Simulation summary

Crystal	Space group	System	Theory	Remark	V/N [Å³/atom]	expt.
Cu6InSn	P-6m2	+0.75% biaxial strain in the (0001) plane	r2SCAN meta-GGA	-	14.1	-
LiTlTiF6	P312	+1.5% biaxial strain in the (0001) plane	GGA-PBEsol	-	15.9	-
Au5Sn	P2/m	-	HSE12	doubtful	18.4	Au5Sn (R32): volume = 17.88 Å³/atom (diffraction)
Ba7ScBi2O2	I4/mmm	-	GGA-PBEsol	-	35.7	-
CrPd2PtNi4	P4/mmm	-	GGA-PBEsol	not the ground state	12.2	-
BaSb	P63/mmc	-	revPBE0	-	43.1	-
GaIn2N3	Imm2	-	r2SCAN meta-GGA	-	14.1	-
W2Ag4CuNi	P4/nmm	-	GGA-PBEsol	-	14.8	-
La2PdCuSb2O2	P-4m2	-	MACE-MPA-0 (machine-learned potential)	-	20.6	-
cubic perovskite potassium manganese chloride	-	-2% biaxial strain in the (111) plane	r2SCAN meta-GGA	-	24.4	-
VMnPd6	P4/mmm	at 10 GPa	GGA-PBEsol	-	13.6	-
Ba2CdBr6	P-31m	-	r²SCAN+rVV10	-	38.0	-